Computed values

tetragonal Cl1 Er1 O1 in P4/nmm by SevenNet-l3i5 (machine-learned potential) => ΔHf -3.10 eV/atom [measured: Cl1 Er1 O1 (R-3m): formation enthalpy = -1003 kJ/mol (powder, 298 K, oxide melt drop solution calorimetry)]
ScMn2Al5 in I4/mmm by DFT (LDA) (remark: doubtful: it includes the strain energy of another functional's geometry) => ΔHf -0.33 eV/atom
rhombohedral C3 Hf8 Si1 in R-3m by r2SCAN+rVV10 => ΔHf -0.59 eV/atom
Li2ZnSiO4 in C2/m by MACE-MPA-0 (machine-learned potential) => ΔHf -2.21 eV/atom